DFT results

Crystal, Symmetry, Functional, Calculated band gap [eV], measured
orthorhombic ZnGeN₂, -, G0W0 with spin-orbit coupling, 3.45, band gap 3.2 eV
Co₁₅Ga₁₇, "I4/mmm, no. 139", r²SCAN, 0.00, -
Y5Ge4Te, Pmmn, GGA-PBEsol, 0.00, -
PdTi7Ge16O48, P2, HSE06, 3.54, -
ZnCN₂, "P4₂/mmc, no. 131", r²SCAN, 2.45, ZnCN2 (I-42d): band gap 4.32 eV (indirect gap)
Mg₂NiN₂, "R-3m, no. 166", HSE06, 3.02, -
Mo₂O₃(AsO₄)₂, "P4/n, no. 85", r2SCAN+rVV10, 2.29, -
SrTeO₄, "Pbcn, no. 60", r²SCAN, 3.18, -
Cu₃Ga₅Sb₂S₆, "I-43m, no. 217", HSE06, 1.77, -
Ge₃Se₅F₂, "C222₁, no. 20", HSE06+D3, 2.60, -
Ba₅SrIn₄O₁₂, "Cmmm, no. 65", HSE06, 2.19, -
ScClF2, Cmcm, HSE06+D3, 5.57, -